## RbAuTeSe2 [C2/c]
PBEsol results
remark: without LO-TO splitting
highest Γ-point phonon frequency: 229 1/cm

## Co2AgNi [P4/mmm]
EAM (force field) results
remark: without LO-TO splitting
highest Γ-point phonon frequency: 259 1/cm

## C10H10Cl2CdN6O2 [P-1], at 3 GPa
r2SCAN+D3(BJ) results
remark: without LO-TO splitting
highest Γ-point phonon frequency: 3537 1/cm

## Cr2Pt2AgAu3 [Fmmm]
MACE-MPA-0 (machine-learned potential) results
remark: without LO-TO splitting
highest Γ-point phonon frequency: 209 1/cm

## Co4CuAl5 [P4/mmm]
PBEsol results
remark: without LO-TO splitting
highest Γ-point phonon frequency: 414 1/cm

## hcp Pd
PBEsol results
remark: without LO-TO splitting
highest Γ-point phonon frequency: 224 1/cm

## MgGa2SSe3 [P1]
PET-OMat-S+D3(BJ) (machine-learned potential) results
remark: without LO-TO splitting
highest Γ-point phonon frequency: 341 1/cm

## RbCaRhF6 [F-43m]
PET-MAD-S 1.6 (machine-learned potential) results
remark: without LO-TO splitting
highest Γ-point phonon frequency: 557 1/cm

## Co2CuAl4 [C2/m]
PBEsol results
remark: without LO-TO splitting
highest Γ-point phonon frequency: 365 1/cm

## KN3 [R-3m]
MACE-MPA-0 (machine-learned potential) results
remark: without LO-TO splitting
highest Γ-point phonon frequency: 2197 1/cm
expt.: KN3 (I4/mcm): highest zone-centre phonon = 2002 cm⁻¹ (infrared)

## C6H3Cl2NO2 [P2_1/m], at 4 GPa
rVV10 results
remark: without LO-TO splitting
highest Γ-point phonon frequency: 3184 1/cm

## Sn4Ga2S [C2/m]
PET-OMat-S (machine-learned potential) results
remark: without LO-TO splitting
highest Γ-point phonon frequency: 185 1/cm

## SnGe4S2Te3 [I4mm]
PET-OMAD-S (machine-learned potential) results
remark: without LO-TO splitting
highest Γ-point phonon frequency: 275 1/cm

## As3NbO7 [C2221]
MACE-MPA-0 (machine-learned potential) results
remark: doubtful: it relaxed to a cell whose proportions differ from the given one's by over 8%; without LO-TO splitting
highest Γ-point phonon frequency: 815 1/cm

## MgO10 [P4/mmm]
vdW-DF-C09 results
remark: without LO-TO splitting
highest Γ-point phonon frequency: 1450 1/cm

## LaZnAl2Ge [I4mm]
PET-OMAD-S (machine-learned potential) results
remark: without LO-TO splitting
highest Γ-point phonon frequency: 281 1/cm

## Mg2TaPt4Si3 [P-4m2]
PET-OMat-S (machine-learned potential) results
remark: without LO-TO splitting
highest Γ-point phonon frequency: 443 1/cm

## ScAl6BSb8 [P3m1]
SevenNet-l3i5 (machine-learned potential) results
remark: without LO-TO splitting
highest Γ-point phonon frequency: 474 1/cm

## In4BNAs4 [R3m]
PET-OMat-S (machine-learned potential) results
remark: without LO-TO splitting
highest Γ-point phonon frequency: 585 1/cm

## Nb5Cr4 [I4/mmm]
SevenNet-0 (machine-learned potential) results
remark: without LO-TO splitting
highest Γ-point phonon frequency: 198 1/cm

## Cs2PdS2 [Immm]
SevenNet-l3i5+D3(BJ) (machine-learned potential) results
remark: without LO-TO splitting
highest Γ-point phonon frequency: 299 1/cm

## Co2FeAl4 [I4mm]
PBEsol results
remark: without LO-TO splitting
highest Γ-point phonon frequency: 360 1/cm

## CrTa2CN2 [I4/mmm]
PET-OMat-S (machine-learned potential) results
remark: without LO-TO splitting
highest Γ-point phonon frequency: 825 1/cm

## BaMn2In2 [I4/mmm]
PBEsol results
remark: without LO-TO splitting
highest Γ-point phonon frequency: 166 1/cm